PtFe6Ni7 (P4/mmm)
functional: PET-OMat-S (machine-learned potential)
lowest optical phonon at the zone centre (negative if imaginary): 42.86 cm⁻¹

Ba3IrO6 (Fm-3m)
functional: MACE-MPA-0 (machine-learned potential)
lowest optical phonon at the zone centre (negative if imaginary): -141.0 cm⁻¹

Ti7Ru (I4/mmm)
functional: MACE-MPA-0 (machine-learned potential)
lowest optical phonon at the zone centre (negative if imaginary): 84.59 cm⁻¹

IrCuS4 (P2/m)
functional: PBEsol
lowest optical phonon at the zone centre (negative if imaginary): 88.95 cm⁻¹

Ta3PdAu2Zn6 (Cmmm)
functional: PET-OMat-S (machine-learned potential)
lowest optical phonon at the zone centre (negative if imaginary): 42.77 cm⁻¹

Mg3YLu2Co2Au (Amm2)
functional: PET-OMat-S (machine-learned potential)
lowest optical phonon at the zone centre (negative if imaginary): 62.51 cm⁻¹

PdCu2In2 (R-3m)
functional: PET-OMat-S (machine-learned potential)
lowest optical phonon at the zone centre (negative if imaginary): 74.33 cm⁻¹

Fe2InTaO6 (R3)
functional: PET-OMat-S (machine-learned potential)
lowest optical phonon at the zone centre (negative if imaginary): 117.9 cm⁻¹

LaLuO3 (Imma)
functional: PBEsol
lowest optical phonon at the zone centre (negative if imaginary): -60.42 cm⁻¹

MoCo3NiSi7 (Pmm2)
functional: PET-OMat-S (machine-learned potential)
lowest optical phonon at the zone centre (negative if imaginary): 121.8 cm⁻¹

CdBi2S4 (R-3m)
functional: LDA
lowest optical phonon at the zone centre (negative if imaginary): 42.69 cm⁻¹

LaIr2Zn2 (I4/mmm)
functional: MACE-MPA-0 (machine-learned potential)
lowest optical phonon at the zone centre (negative if imaginary): 46.10 cm⁻¹

Ba3Ag2P4 (C2/m)
functional: r2SCAN
lowest optical phonon at the zone centre (negative if imaginary): -71.07 cm⁻¹

LuF3 (Pm-3m)
functional: PBEsol
lowest optical phonon at the zone centre (negative if imaginary): 94.82 cm⁻¹
mean electronic relative permittivity: 2.032
long-wavelength refractive index (mean over directions): 1.425
birefringence (extraordinary less ordinary index): 0.000
experimental value: LuF3 (Pnma): electronic permittivity 2.367 (along b, 295 K, polarized infrared reflectance), refractive index 1.525 (at 589 nm)

Ga2PAs (Cm), ε_biax = +3% in the (010) plane
functional: r2SCAN
lowest optical phonon at the zone centre (negative if imaginary): 72.54 cm⁻¹

TmCd3 (Pm-3m)
functional: SevenNet-l3i5 (machine-learned potential)
lowest optical phonon at the zone centre (negative if imaginary): 63.20 cm⁻¹